Calculated properties

CdZnTe2 [Pmm2, No. 25], (001) in-plane biaxial strain of +2% by bond-order (force field) → mean atomic volume 31.1 Å^3/atom
RbFeIrAs2 [I-4m2, No. 119] by DFT-PBEsol (remark: doubtful) → mean atomic volume 21.2 Å^3/atom
Hf2MoAg [Fm-3m] by DFT (LDA) → mean atomic volume 17.7 Å^3/atom
WMoSiGe3 [Cm, No. 8], -1% strain applied along the [100] axis by DFT-r2SCAN → mean atomic volume 14.5 Å^3/atom
Mn6FeCoNi4 [I4/mmm, No. 139] by DFT-r2SCAN → mean atomic volume 12.2 Å^3/atom
BaAuGa3 [I4mm, No. 107] by r2SCAN+SOC → mean atomic volume 22.5 Å^3/atom
chalcopyrite silver gallium selenide by r2SCAN+D3(BJ) → mean atomic volume 24.4 Å^3/atom [lab value: volume = 24.42 Å³/atom (diffraction)]
silver(II) oxide [P42/mmc, No. 131] by DFT-PBEsol → mean atomic volume 14.3 Å^3/atom [lab value: AgO (C2/c): volume = 13.33 Å³/atom (diffraction)]